DFT results

Compound, Space group, Case, Method, Remark, Result, measured
CNbTi, P3m1, -, SevenNet-0 (machine-learned potential), -, shear modulus (VRH average) 67.02 GPa; VRH-averaged elastic modulus E 177.6 GPa; elastic stiffness constant C11 314.1 GPa; elastic stiffness constant C12 114.6 GPa; elastic stiffness constant C13 102.8 GPa; elastic stiffness constant C33 263.1 GPa, -
AlO₆Sm₂Ti, P4/mmm, under 3 GPa pressure, GGA-PBE, -, DOS near E_F (about ±0.2 eV) 1.475 states/eV per atom; spin polarization near the Fermi level 98.81 %; largest atomic spin magnetic moment 5.299 μB, -
Al₃GaP₂Sb₂, P4̄m2, (001) plane strained biaxially by +1%, GW (G0W0@PBE), -, computed band-gap energy 1.39 eV, -
rock-salt scandium monoselenide, Fm3̄m, -, r²SCAN, -, atomic volume 20.4 Å³ per atom, volume = 20.09 Å³/atom (diffraction)
wurtzite aluminium nitride, P6₃mc, (0001) plane strained biaxially by +2.4%, GGA-PBEsol, -, strain along the (0001) plane normal -1.567 %, -
VW4C5, P-6m2, -, MACE-MPA-0 (machine-learned potential), -, bulk modulus B_0 460 GPa, -
Ni2MnIn, P4/mmm, -, GGA-PBEsol, -, DOS near E_F (about ±0.4 eV) 0.719 states/eV per atom; spin polarization near the Fermi level -19.32 %; largest atomic spin magnetic moment 3.407 μB, "Ni2MnIn (Fm-3m): ordered moment = 3.7 μB (for Mn, 15 K, XMCD)"
O₆Sr₂TiZr, P4/mcc, -, GLLB-SC, doubtful, effective mass of electrons 1.04 m_0, -
Bi₄GeS₈Sn, C2/m, -, rVV10, -, shear modulus (VRH average) 24.23 GPa; VRH-averaged elastic modulus E 60.72 GPa; ν_H 0.253, -
As₂Mn₂Sr, P3̄m1, spin-restricted, WC, -, DOS near E_F (about ±0.4 eV) 1.138 states/eV per atom, -
NbS₃SeSn, P3m1, -, PBE+D3(BJ), -, "DOS near E_F (about ±0.2 eV) 0.505 states/eV per atom; orientationally averaged unscreened plasma frequency 2.490 eV; ab-plane unscreened plasma frequency 2.854 eV; ħω_p,c 1.519 eV; orientation-averaged ρλ product 25.94 10⁻¹⁶ Ω m²; basal-plane ρλ 19.75 10⁻¹⁶ Ω m²", -
AlSb, F-43m, -, PET-MAD-S 1.6+D3(BJ) (machine-learned potential), -, atomic volume 29.1 Å³ per atom, volume = 28.86 Å³/atom (diffraction)
CsTlTiCl6, P3m1, -, GGA-PBE, -, elastic stiffness constant C33 5.19 GPa; elastic stiffness constant C44 1.16 GPa; ν_H 0.326; polycrystalline longitudinal sound velocity 1.810 km/s; transverse acoustic velocity v_T in polycrystalline form 0.920 km/s; Debye temperature from elastic constants 96.21 K, -
GeSiTaZr, Pmm2, under 16 GPa pressure, PET-OMAD-S (machine-learned potential), -, atomic volume 15.5 Å³ per atom, -
lutetium monosulfide, F4̄3m, -, GGA-PBEsol, -, computed band-gap energy 0.00 eV, -
Y2PdInGe4, P4/mmm, -, GGA-PBEsol, -, DOS near E_F (about ±0.2 eV) 0.468 states/eV per atom, -
AgAu2In3, P3m1, -, GGA-PBE, doubtful: it includes the strain energy of another functional's geometry, formation energy from the elements 0.02 eV atom⁻¹, -
NiAl, P4/mmm, on the lattice of TiAl, SevenNet-0 (machine-learned potential), -, bulk modulus B_0 2 GPa, unstrained NiAl (Pm-3m): bulk modulus = 158 GPa
ordered Ge₀.₅Sn₀.₅S₂, -, "ultrathin sheet, with the lattice vectors of GeSnSe₄", GGA-PBEsol, without LO-TO splitting, highest phonon wavenumber at q = 0 (without LO–TO splitting) 351 cm⁻¹, -
As₂CoFeO₈, C2, -, PBE+U, -, largest atomic spin magnetic moment 4.290 μB, -
Ga₂Hg₂SSe₃, -, ultrathin sheet, GGA-PBEsol, doubtful, work function Φ 6.12 eV, -
AuBiCuSn, P3m1, -, PET-MAD-S 1.6 (machine-learned potential), -, elastic stiffness constant C44 25.93 GPa; ν_H 0.357; polycrystalline longitudinal sound velocity 3.248 km/s; transverse acoustic velocity v_T in polycrystalline form 1.532 km/s; Debye temperature from elastic constants 182.9 K, -
SnCO4, I-4, -, revPBE, -, shear modulus (VRH average) 19.45 GPa; VRH-averaged elastic modulus E 50.63 GPa; elastic stiffness constant C11 79.58 GPa; elastic stiffness constant C12 15.58 GPa; elastic stiffness constant C13 36.82 GPa, -
MoS₂Se₆W₃, P3m1, (0001) plane strained biaxially by -0.8%, GFN1-xTB (tight binding), -, directional harmonic mean hole mass ⟨1/m_h*⟩⁻¹ 1.053 m_0; strain-induced change in total energy 1.474 meV/atom; average in-plane stress (σ_xx + σ_yy)/2 (tensile > 0) -1.623 GPa, -
bcc molybdenum, -, -, r²SCAN, -, DOS near E_F (about ±0.2 eV) 0.562 states/eV per atom; avg. Fermi velocity v_F 8.382 10⁵ m/s, -
Suzuki-type Cl₈MnNa₆, -, -, GGA-PBE, -, atomic volume 24.1 Å³ per atom, volume = 23.59 Å³/atom (diffraction)
FeGeSi, Ima2, ferromagnetic (001) sheets with alternating magnetization, GGA-PBE, -, DOS near E_F (about ±0.4 eV) 0.384 states/eV per atom; largest atomic spin magnetic moment 1.312 μB, -
trisodium vanadate, I4̄2m, -, GGA-PBEsol, -, crystal density 2.589 g/cm^3; average nearest-neighbor distance 1.933 Å; unit-cell edge length a 4.987 Å; cell length c 9.484 Å; mean bond length between the Na site and its 4 nearest neighbours 2.294 Å, Na3VO4 (cubic): density = 2.722 g/cm³
AuInSn3, Cc, -1.5% uniaxial strain along [001], r²SCAN, -, atomic volume 25.1 Å³ per atom, -
ClMn₂P, P3m1, -, rVV10, -, formation energy from the elements -0.24 eV atom⁻¹, -
CuGaO₈W₂, P2, -, PBEsol0, -, computed band-gap energy 2.13 eV, -
MnZnTe3O8, C2, -, PBE+U, -, largest atomic spin magnetic moment 4.610 μB, -